Computed values

hexagonal tungsten disulfide in P63/mmc, no. 194, 2D sheet, layer number N = 1 by MS2 → electron affinity 3.87 eV [expt.: WS2 (R3m): electron affinity = 3.62 eV (film, 1 layer, inverse photoemission with UPS)]
SiGe in Imm2, (010) surface, 17.8 Å film, hydrogen-capped by HSE03 → electron affinity 3.44 eV